Within rVV10, alpha-molybdenum(III) chloride (space group C2/m) ((001) in-plane biaxial strain of -3.6%) is found to have a lattice parameter a of 5.928 angstrom, a lattice constant b of 9.499 angstrom, a lattice parameter c of 6.420 angstrom, a density ρ of 3.885 g/cm^3, a mean NN distance of 2.423 angstrom and a shortest Cl–neighbor distance in the first coordination shell of 2.389 angstrom. Experimentally, MoCl3 (C2/m) has a = 6.112, b = 9.782, c = 6.315 Å (300 K, powder X-ray diffraction, on the paper's own axes). Experimentally, unstrained MoCl3 (α, C2/m) has a density of 3.74 g/cm³.

cubic perovskite strontium tin oxide (at 4 gigapascals) was studied in r2SCAN, where its lattice parameter a equals 4.036 angstrom, its density ρ equals 6.423 g/cm^3 and its mean NN distance equals 2.185 angstrom. In experiments on SrSnO3 (orthorhombic, Pnma) at ambient pressure, the density is 6.56 g/cm³ (powder, X-ray density).

LaYCr₂O₆ (space group R3) (uniaxial strain ∥ [0001]: -1%) was studied in PBE, where its lattice parameter a equals 5.528 angstrom, its lattice parameter c equals 12.97 angstrom, its density ρ equals 6.206 g/cm^3, its mean NN distance equals 2.044 angstrom, its shortest Cr–neighbor distance in the first coordination shell equals 1.966 angstrom and its distance from Cr to its farthest first-shell neighbor equals 1.995 angstrom.

Within PBEsol, BaLaFe₂O₆ (space group Fm3̄m) (uniaxial strain ∥ [111]: -2%) is found to have a lattice parameter a of 7.673 angstrom, a density ρ of 7.117 g/cm^3, a mean NN distance of 2.072 angstrom, a shortest La–neighbor distance in the first coordination shell of 2.690 angstrom, a distance from La to its farthest first-shell neighbor of 2.735 angstrom and a mean lateral strain ε_lat of 0.501 %.

Within PBEsol, Fe₃NiB₄ (space group Imm2) (uniaxial strain ∥ [001]: -2%) is found to have a lattice parameter a of 2.931 angstrom, a lattice constant b of 2.929 angstrom, a lattice parameter c of 14.37 angstrom, a density ρ of 7.255 g/cm^3, a mean NN distance of 1.926 angstrom and a shortest Ni–neighbor distance in the first coordination shell of 2.053 angstrom.

Within PBEsol, Au₂P₃ (space group C2/m) is found to have a lattice parameter a of 5.856 angstrom, a lattice constant b of 14.53 angstrom, a lattice parameter c of 4.678 angstrom, a density ρ of 8.619 g/cm^3, a mean NN distance of 2.262 angstrom and a lattice angle β of the conventional cell of 109.5 deg. In the lab, Au2P3 (C2/m) shows a = 5.863, b = 14.439, c = 4.674 Å (X-ray diffraction, on the paper's own axes).

Within PBEsol, HfZrN₂ (space group P4/mmm) (at 3 gigapascals) is found to have a lattice parameter a of 3.188 angstrom, a lattice parameter c of 4.504 angstrom, a density ρ of 10.80 g/cm^3, a mean NN distance of 2.252 angstrom, a shortest Zr–neighbor distance in the first coordination shell of 2.252 angstrom and a distance from Zr to its farthest first-shell neighbor of 2.254 angstrom.

Within PBEsol, M'-YTaO4 (space group P2/c) (-0.75% biaxial strain in the (001) plane) is found to have a lattice parameter a of 5.066 angstrom, a lattice constant b of 5.381 angstrom, a lattice parameter c of 5.313 angstrom, a density ρ of 7.706 g/cm^3, a mean NN distance of 1.975 angstrom and a shortest Ta–neighbor distance in the first coordination shell of 1.872 angstrom. In experiments on YTaO4 (M' monoclinic, P2/c), a = 5.295, b = 5.46, c = 5.108 Å (300 K, P2/a setting, powder XRD, on the paper's own axes) and the density is 7.55 g/cm³ (lightly doped phosphor).

Within r2SCAN, MgZnO₂ (space group Cm) (uniaxial strain ∥ [010]: +1.2%) is found to have a lattice parameter a of 10.68 angstrom, a lattice constant b of 3.271 angstrom, a lattice parameter c of 8.974 angstrom, a density ρ of 4.259 g/cm^3, a mean NN distance of 1.968 angstrom and a shortest Zn–neighbor distance in the first coordination shell of 1.977 angstrom.

Within PBE, Hf₂Ti₃CN₄ (space group R3m) ((0001) in-plane biaxial strain of -3%) is found to have a lattice parameter a of 3.023 angstrom, a lattice parameter c of 38.69 angstrom, a density ρ of 9.250 g/cm^3, a mean NN distance of 2.154 angstrom, a shortest N–neighbor distance in the first coordination shell of 2.122 angstrom and a distance from N to its farthest first-shell neighbor of 2.255 angstrom.

Within PBE, Ag₂ClBr (space group P4/nmm) is found to have a lattice parameter a of 4.075 angstrom, a lattice parameter c of 11.36 angstrom, a density ρ of 5.829 g/cm^3 and a mean NN distance of 2.768 angstrom.

GaAl₅P₆ (space group Cm) ((100) in-plane biaxial strain of +2%) was studied in PBEsol, where its lattice parameter a equals 16.53 angstrom, its lattice constant b equals 3.943 angstrom, its lattice parameter c equals 7.886 angstrom, its density ρ equals 2.598 g/cm^3, its mean NN distance equals 2.381 angstrom and its shortest Al–neighbor distance in the first coordination shell equals 2.381 angstrom.